{"formula": "AuSe (gold monoselenide)", "sg": "C2/c, no. 15", "xc": "DFT-PBEsol", "DOS near EF (about ±0.4 eV) [states/eV per atom]": 0.274}
{"formula": "NbV2S2Se4", "sg": "P3m1, no. 156", "case": "NSP calculation", "xc": "HLE17", "remark": "doubtful: the average over energy may be far from the value at the Fermi level itself, and can even change the other way", "DOS near EF (about ±0.4 eV) [states/eV per atom]": 0.804}
{"formula": "Hg5Be2Te7", "sg": "R-3m", "xc": "DFT (r2SCAN)", "remark": "doubtful", "DOS near EF (about ±0.4 eV) [states/eV per atom]": 0.461}
{"formula": "MnN", "sg": "I4/mmm", "expt.": "MnN (theta-MnN, tetragonally distorted NaCl type, I4/mmm): ordered moment 3.3 μB (for Mn, 300 K, neutron powder diffraction)", "xc": "hybrid DFT (HSE06)", "DOS near EF (about ±0.4 eV) [states/eV per atom]": 0.207, "highest spin magnetic moment among all atomic sites [Bohr magnetons]": 3.568}
{"formula": "Mg4Hg2STe5", "sg": "P3m1, no. 156", "case": "external pressure of 3 GPa", "xc": "rSCAN", "DOS near EF (about ±0.4 eV) [states/eV per atom]": 0.244}
{"formula": "ScSb2", "sg": "P4/nmm, no. 129", "xc": "DFT-PBEsol", "DOS near EF (about ±0.4 eV) [states/eV per atom]": 0.578, "highest Γ-point phonon frequency of the simulation cell [1/cm]": 219.3}
{"formula": "MgZr2Pt9", "sg": "P4/mmm, no. 123", "case": "biaxial ε∥ = +1%, (110) plane", "xc": "hybrid DFT (HSE06)", "DOS near EF (about ±0.4 eV) [states/eV per atom]": 0.438, "elastic strain energy [meV/atom]": 3.961, "average of the two in-plane principal stresses (tension taken as positive) [GPa]": 3.966}
{"formula": "Mn3AuN", "sg": "P-4m2", "case": "+1.5% biaxial strain in the (110) plane", "xc": "DFT-PBEsol", "DOS near EF (about ±0.4 eV) [states/eV per atom]": 0.920, "highest spin magnetic moment among all atomic sites [Bohr magnetons]": 2.990, "elastic strain energy [meV/atom]": 3.941, "average of the two in-plane principal stresses (tension taken as positive) [GPa]": 3.788}
{"formula": "Co3Pt5", "sg": "Cmmm, no. 65", "case": "ferromagnetic", "xc": "DFT-PBEsol", "DOS near EF (about ±0.4 eV) [states/eV per atom]": 1.220, "spin polarization around the Fermi energy [%]": -45.59, "highest spin magnetic moment among all atomic sites [Bohr magnetons]": 1.903}
{"formula": "Ba8Cu3Au3Zn2", "sg": "Fmm2, no. 42", "case": "Fmm2 ordering, 25% unlike pairs", "xc": "r²SCAN+SOC", "DOS near EF (about ±0.4 eV) [states/eV per atom]": 0.742}
{"formula": "Ba2ScSnO6", "sg": "P4/mmm, no. 123", "case": "P4/mmm ordering, 33% unlike pairs", "xc": "DFT-PBEsol", "DOS near EF (about ±0.4 eV) [states/eV per atom]": 0.706, "ΔE relative to the Fm-3m configuration [meV/atom]": 20.25}
{"formula": "GeSnC", "sg": "Fdd2, no. 43", "xc": "BEEF-vdW", "remark": "doubtful: the cells may differ in a second way, such as a distortion that only some of them made, so their differences needn't come from the stated change", "DOS near EF (about ±0.4 eV) [states/eV per atom]": 0.320}
{"formula": "TiSe2", "sg": "Pa-3", "xc": "TM", "DOS near EF (about ±0.4 eV) [states/eV per atom]": 0.868}
{"formula": "CoNi3In2", "sg": "Cm, no. 8", "xc": "DFT (r2SCAN)", "DOS near EF (about ±0.4 eV) [states/eV per atom]": 0.778, "spin polarization around the Fermi energy [%]": -33.77, "highest spin magnetic moment among all atomic sites [Bohr magnetons]": 1.650}
{"formula": "Cu6SnO8", "sg": "Fm-3m", "case": "at 6 GPa", "xc": "rMS-RPBEl", "DOS near EF (about ±0.4 eV) [states/eV per atom]": 0.428}
{"formula": "Pd3Pt3Si8", "sg": "P2/m, no. 10", "xc": "MS-PBEl", "DOS near EF (about ±0.4 eV) [states/eV per atom]": 0.324}
{"formula": "Ir3PtPd3Al", "sg": "C2/c, no. 15", "case": "at the lattice parameters of Ni3PtPd3Al", "xc": "DFT-PBEsol", "DOS near EF (about ±0.4 eV) [states/eV per atom]": 0.872}
{"formula": "Hf4MoGa", "sg": "P4/mcc", "xc": "MN15-L", "DOS near EF (about ±0.4 eV) [states/eV per atom]": 0.883}
{"formula": "Pd5Ni2Si2Ge2", "sg": "P3m1", "xc": "DFT (LDA)", "DOS near EF (about ±0.4 eV) [states/eV per atom]": 0.382}
{"formula": "WVO4", "sg": "I41md, no. 109", "case": "uniaxial [100] strain of +1.5%", "xc": "TASK", "DOS near EF (about ±0.4 eV) [states/eV per atom]": 0.358}
{"formula": "AuAg2Sn3", "sg": "P63/mmc", "case": "on the lattice of AuCu2Sn3", "xc": "DFT (r2SCAN)", "DOS near EF (about ±0.4 eV) [states/eV per atom]": 0.294}
{"formula": "Gd3YCd12", "sg": "P-6m2, no. 187", "xc": "DFT-PBEsol", "DOS near EF (about ±0.4 eV) [states/eV per atom]": 0.908, "spin polarization around the Fermi energy [%]": -42.53, "highest spin magnetic moment among all atomic sites [Bohr magnetons]": 7.112}
{"formula": "TaVSi6C8", "sg": "Pm", "case": "-1.5% uniaxial strain along [100]", "xc": "DFT (r2SCAN)", "DOS near EF (about ±0.4 eV) [states/eV per atom]": 0.192, "spin polarization around the Fermi energy [%]": 4.73, "highest spin magnetic moment among all atomic sites [Bohr magnetons]": 0.778, "elastic strain energy [meV/atom]": 3.313, "uniaxial normal stress (compression negative) [GPa]": -6.380}
{"formula": "La5Cd2Sn", "sg": "I4/mcm, no. 140", "case": "biaxial ε∥ = -3.6%, (001) plane", "xc": "HSE12s", "DOS near EF (about ±0.4 eV) [states/eV per atom]": 1.191, "elastic strain energy [meV/atom]": 11.97, "average of the two in-plane principal stresses (tension taken as positive) [GPa]": -0.764}
{"formula": "Co5Al7", "sg": "Amm2", "case": "+3% shear strain between [100] and [010]", "xc": "GAM", "DOS near EF (about ±0.4 eV) [states/eV per atom]": 0.852, "spin polarization around the Fermi energy [%]": -43.69, "highest spin magnetic moment among all atomic sites [Bohr magnetons]": 1.199}
{"formula": "In5GaN3As3", "sg": "P3m1, no. 156", "case": "external pressure of 10 GPa", "xc": "rev-vdW-DF2", "DOS near EF (about ±0.4 eV) [states/eV per atom]": 0.280}
{"formula": "SnAl2GeP4", "sg": "Amm2, no. 38", "case": "Amm2 ordering, 0% unlike pairs", "xc": "hybrid DFT (HSE06)", "DOS near EF (about ±0.4 eV) [states/eV per atom]": 0.116}
{"formula": "Ca2CoNi3", "sg": "C2/m", "case": "+3.6% uniaxial strain along [010], other dimensions held", "xc": "DFT (r2SCAN)", "DOS near EF (about ±0.4 eV) [states/eV per atom]": 0.749, "spin polarization around the Fermi energy [%]": -8.63, "highest spin magnetic moment among all atomic sites [Bohr magnetons]": 1.851, "elastic strain energy [meV/atom]": 8.584, "uniaxial normal stress (compression negative) [GPa]": 4.177}
{"formula": "W2MoSiC4", "sg": "P3m1, no. 156", "case": "biaxial ε∥ = -3%, (0001) plane", "xc": "hybrid DFT (HSE06)", "DOS near EF (about ±0.4 eV) [states/eV per atom]": 0.360}
{"formula": "IrWO4", "sg": "I41md, no. 109", "case": "uniaxial [100] strain of +0.8%", "xc": "vdW-DF-cx", "DOS near EF (about ±0.4 eV) [states/eV per atom]": 0.477}
{"formula": "Ge5Si4C3", "sg": "Pm, no. 6", "xc": "DFT (r2SCAN)", "DOS near EF (about ±0.4 eV) [states/eV per atom]": 0.069}
{"formula": "Fe9Co2Pd", "sg": "P4/mmm, no. 123", "xc": "DFT-PBEsol", "DOS near EF (about ±0.4 eV) [states/eV per atom]": 0.810, "spin polarization around the Fermi energy [%]": -24.82, "highest spin magnetic moment among all atomic sites [Bohr magnetons]": 2.658, "E_MCA (positive: easy axis, negative: easy plane) [meV/atom]": 0.005, "MAE per unit volume (positive for easy-axis anisotropy) [MJ/m³]": 0.075, "mL (most magnetic element) [Bohr magnetons]": 0.050}